First-principles data

Measurements on SrS (Fm-3m) find a band gap of 4.1 eV.
Task: estimate the WC result for rock-salt SrS (Fm-3m).
Answer: calculated band gap 2.38 eV

Q: What does r2SCAN+D3(BJ) give for CdSbO2F (P21/m) (+1% biaxial strain in the (100) plane, other dimensions held)?
A: The energy relative to the unstrained structure is 1.867 meV/atom and the half-trace of the in-plane stress tensor (compression negative) is 1.911 GPa.

Q: What does PET-MAD-S 1.6 (machine-learned potential) give for Ge2Rh3 (P-3m1) (remark: without LO-TO splitting)?
A: The ω_max(Γ) is 262 1/cm.

Task: estimate the PBEsol result for Cu3Ti5 (P-4m2).
Answer: E_form -0.05 eV per atom

When In2O3 (cubic, Ia-3) is measured, the band gap is 2.8 eV (direct).
Task: estimate the GW (G₀W₀@r2SCAN) result for In2O3 (C2/m).
Answer: calculated direct band gap 2.419 eV

Experiment gives Co2FeAl (Fm-3m) a saturation moment per atom of 1.32 μB (low temperature compared to Tc, SQUID magnetometry).
Task: estimate the LDA result for Co2FeAl (Fm-3m).
Answer: magnetic moment 1.19 μB/atom

Q: What does r²SCAN give for Br5ClRb2V2 (Amm2) (remark: not the ground state)?
A: The E_form is -1.74 eV per atom.

Experimentally, unstrained BaSi2 (Pnma) has a band gap of 1.3 eV.
Q: What does HSE06 give for BaSi2 (P4332) (+1.2% biaxial strain in the (001) plane)?
A: The calculated band gap is 0.35 eV.

Q: What does HSE06 give for PtW5 (Cmmm)?
A: The mean atomic volume is 15.7 Å^3/atom.

Task: estimate the LDA result for AlCaHSn (P3m1).
Answer: E_form -0.52 eV per atom

Q: What does HSE06 give for CoNb2 (I4/mmm)?
A: The magnetic moment is 0.53 μB/atom.

Task: estimate the PET-MAD-S 1.6 (machine-learned potential) result for KRhS2 (R-3m).
Answer: C44 46.12 GPa, VRH Poisson's ratio 0.243, longitudinal acoustic velocity (polycrystalline average) 5.538 km s⁻¹, transverse wave speed c_T in a polycrystalline solid 3.228 km s⁻¹ and Debye temperature from elastic wave velocities 393.2 K

Q: What does r²SCAN give for GeSbZr (P4/nmm) (under uniaxial strain of +2% in the [001] direction)?
A: The density of states within about 0.2 eV of the Fermi energy is 0.324 states/eV per atom, the energy relative to the unstrained structure is 4.985 meV/atom and the uniaxial tensile stress (negative in compression) is 3.633 GPa.

Q: What does MN15-L give for Au2CuPt3 (P-3m1)?
A: The density of states within about 0.2 eV of the Fermi energy is 0.457 states/eV per atom.

Task: estimate the BEEF-vdW result for AtTe (P-1) (remark: doubtful: it relaxed to a cell whose proportions differ from the given one's by over 8%).
Answer: lowest ω_opt(Γ) (< 0 if imaginary) 32.44 1/cm

Task: estimate the PBEsol result for C3MoNbTa (P-3m1).
Answer: E_form -0.42 eV per atom